With PET-MAD-S 1.6 (machine-learned potential), we obtain for Al3AsP2 in Imm2, #44 a cell volume per atom of 21.3 A^3/atom. Calculations on In2N4ScY in P4mm, #99 with LDA yield a cell volume per atom of 12.4 A^3/atom. With LAK, we obtain for B2 CoAl in Pm-3m a cell volume per atom of 11.5 A^3/atom. Calculations on Al3GaP4 in P-43m, #215 with GFN1-xTB (tight binding) yield a cell volume per atom of 21.7 A^3/atom. With PBEsol, we obtain for H2Ti in P42/mnm, #136 (remark: doubtful: it relaxed to a cell whose proportions differ from the given one's by over 8%) a cell volume per atom of 7.8 A^3/atom. As measured, H2Ti (Fm-3m) has a volume of 7.25 Å³/atom (diffraction). With PBEsol, we obtain for β-BaCu2S2 (ε_biax = -3% in the (001) plane) a cell volume per atom of 17.7 A^3/atom. Measurements on unstrained BaCu2S2 (Pnma) find a volume of 19.51 Å³/atom (diffraction). With rev-vdW-DF2, we obtain for Ag2CuRu in P3m1 a cell volume per atom of 14.9 A^3/atom. With r2SCAN, we obtain for NiAs-type ILa a cell volume per atom of 33.4 A^3/atom. Experiment gives it a volume of 32.46 Å³/atom (diffraction). Calculations on L10 HgPd with PBEsol yield a cell volume per atom of 17.1 A^3/atom. In experiments on it, the volume is 16.95 Å³/atom (diffraction). With PBE, we obtain for CsCl-type CaTl in Pm-3m, #221 a cell volume per atom of 29.9 A^3/atom. As measured, it has a volume of 28.47 Å³/atom (diffraction). With PBEsol, we obtain for AlCOW in P3m1, #156 a cell volume per atom of 11.5 A^3/atom. With r²SCAN+D3(BJ), we obtain for B3 BeS a cell volume per atom of 14.3 A^3/atom.